According to PET-OMAD-S (machine-learned potential), HfZr2TiSi4 in Pm (-2% biaxial strain in the (001) plane) has a cell volume per atom of 16.0 Å3/atom.
At the DFT-r2SCAN level, Ta2NbW3 in Cmmm (-2% biaxial strain in the (001) plane) shows a cell volume per atom of 16.6 Å3/atom.
At the MACE-MPA-0 (machine-learned potential) level, Zn3S2Se in P3m1 (under biaxial strain of +3.6% in the (0001) plane) shows a cell volume per atom of 22.5 Å3/atom.
In experiments on TiRu (Pm-3m), the volume is 14.42 Å³/atom (diffraction). At the DFT-PBE level, B2 TiRu in Pm-3m shows a cell volume per atom of 14.6 Å3/atom.